Benchmark for C12H4Br4O2 (P21/c)

Volume. In the lab it is 14.55 Å³/atom (100 K, diffraction). Calculations give 13.63 Å³/atom with PET-OMAD-S+D3(BJ) (machine-learned potential), 14.28 Å³/atom with rVV10, 14.23 Å³/atom with r2SCAN+rVV10, 14.45 Å³/atom with HSE06+D3(BJ) and 14.41 Å³/atom with r2SCAN+D3(BJ).